Simulation summary

compound  space group  case  functional  remark  result  measured
InCuFe₂Se₄  No. 121  -  DFT (r2SCAN)  -  lattice constant a 5.681 Å; lattice constant c 11.64 Å  a = 5.769, c = 11.495 Å (powder X-ray diffraction)
BeTl₂SiTe₄  No. 121  (100) surface, t_film = 4.2 Å  hybrid DFT (HSE06)  -  ionization potential 5.6 eV  -
Cs₂LuAgF₆  No. 225  (110) surface, t_film = 12.9 Å  hybrid DFT (HSE06)  -  calculated smallest direct gap 4.499 eV  -
Ti₆NbMoCo₄  No. 139  -  MACE-MPA-0 (machine-learned potential)  -  bulk modulus 158 GPa  -
PdSiS₃  No. 12  Bi_Pd center, sublattice concentration 1/6  DFT (r2SCAN)  doubtful  net spin moment of the cell 0.000 μB; largest spin moment on one atom 0.000 μB  -
MgTi₂Ir₂  -  film, in (101) orientation,, thickness ≈ 11 Å, indices referred to the ordered cell, Rh substituted for the outermost Ir  DFT (r2SCAN)  -  density of states within about 0.2 eV of the Fermi level 0.678 states/eV per atom  -
LaAu₇Zn₅  No. 5  neutral Oᵢ center, 26-site supercell  N12  -  density of states within about 0.4 eV of the Fermi level 0.330 states/eV per atom  -
Sn2Si6C5Ge3  Pm  neutral Si vacancy (site 6 of 6), 32-atom cell  HISS  -  density of states within about 0.4 eV of the Fermi level 0.094 states/eV per atom  -
Cs₂TiF₆  No. 225  substitutional vanadium impurity at the Ti site, sublattice concentration 1/4  DFT (LDA)  doubtful: it includes the strain energy of another functional's geometry  substitution energy 3.0 eV  -
ScAuSi  No. 187  (112̄0) surface, t_film = 6.3 Å  DFT (r2SCAN)  -  surface energy 1.6 J/m2  -
Pd₃Ni₇  No. 12  -  hybrid DFT (HSE06)  doubtful: it includes the strain energy of another functional's geometry  formation energy -0.2 eV/atom  -
Ag₆ZnSn₂  No. 71  (110) surface, t_film = 5.7 Å  DFT (r2SCAN)  -  mean distance to the nearest neighbour 2.712 Å; distance between the film's outermost nuclei 3.215 Å; shortest distance between two atoms 2.644 Å  -
Ca₂Al₃Si₄  No. 4  neutral Siᵢ center, 36-site supercell  r2SCAN+D4  -  density of states within about 0.4 eV of the Fermi level 0.356 states/eV per atom  -
AgCuSnTe₃  No. 11  -  BEEF-vdW  -  density of states within about 0.4 eV of the Fermi level 0.499 states/eV per atom  -
Y₃Pd₂Zn  No. 164  (101̄0) surface, t_film = 8.5 Å  AM05  doubtful: it includes the strain energy of another functional's geometry  surface energy 1.4 J/m2  -
KRuO₃  No. 166  (101̄1) surface, t_film = 8.9 Å  DFT-PBEsol  -  calculated band gap 0.0 eV  -
La4Te2SeS5  P1  -  DFT (r2SCAN)  -  volume 26 Å³/atom  -
Co6BSn2  Fm-3m  (111) surface, 17.2 Å film  DFT (r2SCAN)  doubtful  magnetic moment 0.8 μB/atom  -
Bi₂Te₃  No. 62  -  HSE06+D3  -  calculated band gap 1.0 eV  Bi2Te3 (rhombohedral): band gap 0.15 eV (approximate)
Mg₃Ga  No. 187  (112̄0) surface, t_film = 7.9 Å  DFT (r2SCAN)  -  surface energy 0.7 J/m2  -
Sn₃S₄Se₂  No. 146  -  r2SCAN+D3(BJ)  -  electron effective mass 0.40 m_e  -
L10 AuCu  P4/mmm  Li substituting for Cu, 1 in 16  r2SCAN+SOC  -  density of states within about 0.4 eV of the Fermi level 0.289 states/eV per atom  -
ordered Sn₀.₅Ge₀.₅  No. 216  -  DFT (r2SCAN)  -  lattice constant a 6.127 Å; density 5.525 g/cm³; mean distance to the nearest neighbour 2.653 Å; mean distance from Ge to its 4 nearest neighbours 2.653 Å  -
ZrTi3Se8  R-3m  sheet, 2 layers  HSE06+D3(BJ)  doubtful  calculated smallest direct gap 0.203 eV  -